Task: estimate the DFT-PBE result for a rhombohedral magnesium zinc oxide MgZnO2(11-20) slab (space group R3m) (thickness t = 4.9 Å).
Answer: electron affinity 3.37 eV

Task: estimate the PBE+D3 result for a trigonal HgCd2S2Se(11-20) slab (space group P3m1) (thickness t = 8.4 Å).
Answer: electron affinity 4.43 eV

Q: What does DFT-r2SCAN give for a trigonal In4As3Sb(11-20) slab (space group P3m1) (thickness t = 11.1 Å)?
A: The electron affinity is 4.18 eV.

Task: estimate the DFT-PBEsol result for a monoclinic barium lead tin sulfide BaPbSn2S4(010) slab (space group C2/m) (thickness t = 10.5 Å).
Answer: electron affinity 3.08 eV

Q: What does DFT-PBEsol give for the (001) surface of TiO2(B) (space group C2/m) (12.7 Å film)?
A: The electron affinity is 4.65 eV.
Experiment gives TiO2 (rutile, P42/mnm) an electron affinity of 3.9 eV (approximate).

Task: estimate the DFT (LDA) result for a rock-salt calcium monotelluride(110) slab (space group Fm-3m) (thickness t = 20.0 Å).
Answer: electron affinity 2.93 eV
When CaTe (Fm-3m) is measured, the electron affinity is 3.53 eV (temperature dependence of conductivity and thermionic emission).

Q: What does DFT-PBEsol give for a rhombohedral Pb5S4Se(11-20) slab (space group R-3m) (thickness t = 8.4 Å)?
A: The electron affinity is 3.43 eV.

Task: estimate the DFT-PBE result for a trigonal scandium sesquioxide(0001) slab (space group P-3m1) (thickness t = 5.6 Å).
Answer: electron affinity 3.12 eV

Q: What does DFT-PBEsol give for the (11-20) surface of CdGePAs (space group R3m) (4.1 Å film)?
A: The electron affinity is 4.36 eV.

Task: estimate the HSE06@PBE result for the (010) facet of diaspore (HAlO2) (thickness t = 7.1 Å).
Answer: electron affinity 2.21 eV

Q: What does PBE+D3(BJ) give for a sheet of Ga2TeSe (space group Cm) (2 layers) (remark: doubtful)?
A: The electron affinity is 4.25 eV.

Q: What does rev-vdW-DF2 give for a free-standing 2D crystal of trigonal PbBrI (space group P3m1) (number of layers: 3) (remark: doubtful)?
A: The electron affinity is 4.05 eV.

Q: What does DFT-PBEsol give for a neutral S vacancy in a sheet of WS2 (36-atom cell)?
A: The electron affinity is 4.39 eV.

Task: estimate the DFT-HSE06 result for a free-standing 2D crystal of germanium monohydride.
Answer: electron affinity 3.16 eV

Task: estimate the DFT-PBE result for a free-standing 2D crystal of tetragonal platinum zinc oxide PtZnO2 (space group P4/nmm) (number of layers: 3).
Answer: electron affinity 5.07 eV

Task: estimate the DFT-HSE06 result for a 4H-germanium(0001) slab (space group P6_3/mmc) (6.6 Å slab, dangling bonds saturated with H).
Answer: electron affinity 3.47 eV